DFT results

compound  space group  case  functional  remark  result  measured
C<sub>3</sub>Ge<sub>4</sub>Sn  P3m1  (0001) biaxial strain, ε = +0.5%  LDA  -  average volume per atom 15.1 Å³ per atom  -
OsS<sub>6</sub>Sr<sub>2</sub>Ti  I4/m  -  LAK  doubtful: it includes the strain energy of another functional's geometry  E<sub>f</sub> -1.32 eV per atom  -
Nb3S4  P63/m  -  vdW-DF  -  near-Fermi-level density of states (DOS, window half-width ≈ 0.4 eV) 0.490 states/eV per atom  -
Ba<sub>2</sub>O<sub>6</sub>SnZr  P4/mmm  -  SevenNet-l3i5+D3(BJ) (machine-learned potential)  -  average volume per atom 14.8 Å³ per atom  -
15R-silicon carbide  -  -  HSEsol  -  calculated direct gap E<sub>g</sub>,dir 4.250 eV  SiC (3C, F-43m): smallest direct gap 6.0 eV (298 K)
VS2  -  sheet  GGA-PBE  -  maximum spin magnetic moment on a single atom 0.899 μ_B  -
CrMo<sub>5</sub>N<sub>8</sub>Zr<sub>2</sub>  P2/m  (001) biaxial strain, ε = +2.4%  GGA-PBEsol  -  longest Zr–neighbour distance in the first coordination sphere 2.287 Å; (001) out-of-plane strain -1.195 %  -
AlN (aluminum nitride)  P6<sub>3</sub>/mmc  -  GGA-PBE  -  average volume per atom 8.6 Å³ per atom  AlN (P63mc): volume 10.43 Å³/atom (diffraction)
LuNi<sub>5</sub>  P6/mmm  shear strain of +3.38% between the [0001] and [11-20] directions  GGA-PBE  -  net spin moment 0.26 μ_B/atom  -
CGe<sub>7</sub>  P3m1  -  PET-OMAD-S (machine-learned potential)  -  C44 40.22 GPa  -
δ2-molybdenum mononitride  -  (11-20) biaxial strain, ε = +2.25%  r²SCAN  -  near-Fermi-level density of states (DOS, window half-width ≈ 0.2 eV) 0.501 states/eV per atom; average v<sub>F</sub> 6.695 10⁵ m/s; E<sub>strain</sub> 22.96 meV per atom; average in-plane stress (tensile positive) 16.09 GPa  -
W2MoGeSi5  Fmm2  +0.8% biaxial strain in the (001) plane  PET-OMAD-S (machine-learned potential)  -  average volume per atom 13.8 Å³ per atom  -